DFT results

V₂Al₅ in P4/mbm, No. 127, +1% uniaxial strain along [100] | DFT-PBEsol | density of states within about 0.4 eV of the Fermi level: 0.607 states/eV per atom | energy relative to the unstrained cell: 1.074 meV/atom | uniaxial stress, positive in tension: 2.139 GPa
TaW in P2/m | DFT-PBE | density of states within about 0.2 eV of the Fermi level: 0.775 states/eV per atom
In₃SbP₂ in I4̄m2, No. 119, -1.5% biaxial strain in the (110) plane | DFT-PBE (remark: without LO-TO splitting) | highest zone-center phonon: 288 cm-1 [lab value: In3SbP2 (alloy, F-43m): highest zone-centre phonon 295 cm⁻¹ (film, room-temperature Raman scattering)]
Sn₃Si₅ in R3m, No. 160 | GFN1-xTB (tight binding) | elastic constant C44: 22.36 GPa
ScCu₂PS₂ in I4/mmm, No. 139, on the lattice of YCu2PS2 | DFT-PBEsol | calculated band gap: 0.00 eV
SnGeSi2O8 in C2, +2.4% biaxial strain in the (100) plane, other dimensions held | DFT (LDA) (remark: doubtful: it relaxed to a cell whose proportions differ from the given one's by over 8%) | electron effective mass: 0.55 m_e
Pt₇Cu in Fm3̄m, No. 225 | EAM (force field) | longitudinal speed of sound in a polycrystal: 4.298 km/s | transverse speed of sound in a polycrystal: 1.898 km/s | elastic Debye temperature: 261.6 K
KScNb₂O₆ in P4/mmm, No. 123 | PW91 | formation energy: -2.68 eV/atom
PdPt₃ in Pm3̄m, No. 221, +2.4% shear strain between [110] and [001] | EAM (force field) | energy relative to the unstrained cell: 2.206 meV/atom | shear stress: 1.956 GPa
InGaAlP₃ in P3m1, No. 156 | DFT-PBEsol (remark: without LO-TO splitting) | highest zone-center phonon: 435 cm-1
In₂Al₃P₃As₂ in R3m, No. 160, +2.4% biaxial strain in the (0001) plane | SCAN | calculated smallest direct gap: 1.656 eV
Cr₂MnAs₃ in P3̄m1, No. 164 | DFT-PBE | magnetic moment: 1.18 μB/atom
SnSiGe2 in P3m1, +1.6% biaxial strain in the (0001) plane | DFT-PBE | lattice constant a: 4.248 Å | lattice constant c: 20.35 Å | density: 4.575 g/cm³ | mean distance to the nearest neighbour: 2.520 Å | shortest distance from Sn to its first shell of neighbours: 2.633 Å | longest distance from Sn to its first shell of neighbours: 2.692 Å
AlCu in P2₁/m, No. 11, +2% biaxial strain in the (010) plane | PET-MAD-S 1.6 (machine-learned potential) | energy relative to the unstrained cell: 5.509 meV/atom | mean in-plane stress, positive in tension: 3.214 GPa
ScGaN₂ in R3̄m, No. 166, +0.5% biaxial strain in the (0001) plane | DFT-PBEsol | lattice constant a: 3.121 Å | lattice constant c: 14.72 Å | density: 5.727 g/cm³ | mean distance to the nearest neighbour: 2.167 Å | shortest distance from Sc to its first shell of neighbours: 2.204 Å | longest distance from Sc to its first shell of neighbours: 2.204 Å
InAl₅As₆ in Pmm2, No. 25 | DFT-PBE | hole mass (harmonic mean over directions): 0.374 m_e